[DFT-PBE] YTaO4 (I-4m2, No. 119) (remark: doubtful: it includes the strain energy of another functional's geometry): formation energy = -3.20 eV/atom; vs lab value: YTaO4 (M' monoclinic, P2/c): formation enthalpy -2067 kJ/mol, or -3.571 eV/atom (powder, 298 K, oxide melt solution calorimetry with literature oxide enthalpies)
[RPBE] AuCd (P63/mmc) (remark: without LO-TO splitting): highest zone-center phonon frequency = 168 cm-1